{"compound": "In₄AlP₂Sb₃ (100) surface", "space_group": "C2, monoclinic", "system": "19.5 Å film", "method": "PBEsol+D3", "ionization energy [eV]": 4.18}
{"compound": "MoZnInF₆ (112̄0) surface", "space_group": "P312, trigonal", "system": "5.5 Å film", "method": "r2SCAN meta-GGA", "ionization energy [eV]": 5.32}
{"compound": "Sr₅CaO₆ (010) surface", "space_group": "C2/m, monoclinic", "system": "16.1 Å film", "method": "r2SCAN meta-GGA", "ionization energy [eV]": 3.14}
{"compound": "Pb₃Zn₂S₅ (010) surface", "space_group": "C2/m, monoclinic", "system": "4.1 Å film", "method": "HSEsol+SOC", "ionization energy [eV]": 6.01}
{"compound": "Ta₃O₇F (010) surface", "space_group": "Cmmm, orthorhombic", "system": "16.0 Å film", "method": "r2SCAN meta-GGA", "ionization energy [eV]": 5.83}
{"compound": "lithium azide (LiN₃)", "system": "(010) slab, 9.9 Å film", "method": "r2SCAN meta-GGA", "ionization energy [eV]": 6.08}
{"compound": "SrTiO₃ (010) surface", "space_group": "P2₁/m, monoclinic", "system": "5.8 Å film", "expt.": "SrTiO3 (cubic perovskite, Pm-3m): ionisation energy 7.5 eV ((001) face, photoelectron spectroscopy)", "method": "HSE06 hybrid DFT", "ionization energy [eV]": 6.10}
{"compound": "RbLiSnCl₆ (112̄0) surface", "space_group": "P312, trigonal", "system": "9.7 Å film", "method": "HSE12", "ionization energy [eV]": 7.80}
{"compound": "FeSbTe (001) surface", "space_group": "P2₁/c, monoclinic", "system": "11.7 Å film", "method": "r2SCAN meta-GGA", "ionization energy [eV]": 4.75}
{"compound": "TlGeSbBr6", "space_group": "P312", "system": "(11-20) surface, 7.1 Å film", "method": "HSE06 hybrid DFT", "ionization energy [eV]": 6.66}
{"compound": "CrS₂", "space_group": "R3m, rhombohedral", "system": "free-standing 2D crystal, 2 layers", "method": "rMGGAC", "ionization energy [eV]": 5.93}
{"compound": "RbNbCl6", "space_group": "R-3m", "system": "(11-20) surface, 19.2 Å film", "method": "DFT-LDA", "ionization energy [eV]": 7.50}
{"compound": "Hg₂Zn₃S₅ (100) surface", "space_group": "Imm2, orthorhombic", "system": "3.9 Å film", "method": "DFT (PBEsol)", "ionization energy [eV]": 5.91}
{"compound": "InGa₂As₂Sb (010) surface", "space_group": "Cm, monoclinic", "system": "4.2 Å film", "method": "HSE06 hybrid DFT", "ionization energy [eV]": 5.46}
{"compound": "Sr₂GeO₄ (010) surface", "space_group": "Fddd, orthorhombic", "system": "7.8 Å film", "method": "r²SCAN+D3(BJ)-ATM", "ionization energy [eV]": 5.57}
{"compound": "Ba₂HgAsSb (100) surface", "space_group": "P2₁/m, monoclinic", "system": "15.3 Å film", "method": "HSE06 hybrid DFT", "ionization energy [eV]": 3.24}
{"compound": "Cd₅S₂Se₃ (100) surface", "space_group": "C2, monoclinic", "system": "14.2 Å film", "method": "HSE06 hybrid DFT", "ionization energy [eV]": 6.34}
{"compound": "LiMgCl₂Br (010) surface", "space_group": "P2₁/m, monoclinic", "system": "11.3 Å film", "method": "mBEEF", "ionization energy [eV]": 7.71}
{"compound": "ErSeO3Cl", "space_group": "Pnma", "system": "(010) surface, 10.4 Å film", "method": "DFT (PBEsol)", "ionization energy [eV]": 6.95}
{"compound": "GaAl2N3", "space_group": "I-4m2", "system": "(100) surface, 6.3 Å film", "method": "r²SCAN+D3(BJ)", "ionization energy [eV]": 5.92}
{"compound": "Rb3Na2AuSb2", "space_group": "R-3m", "system": "(11-20) surface, 11.5 Å film", "method": "DFT (PBEsol)", "ionization energy [eV]": 2.73}
{"compound": "HfPtS3Se", "system": "sheet", "method": "r²SCAN+D3(BJ)", "remark": "doubtful", "ionization energy [eV]": 6.40}
{"compound": "HfSnS₄", "system": "free-standing 2D crystal", "method": "TASK", "ionization energy [eV]": 7.25}
{"compound": "SrPtWO₆ (112̄0) surface", "space_group": "P312, trigonal", "system": "10.5 Å film", "method": "r2SCAN meta-GGA", "remark": "doubtful: a missing or small moment may come from starting with too little spin, or none", "ionization energy [eV]": 5.90}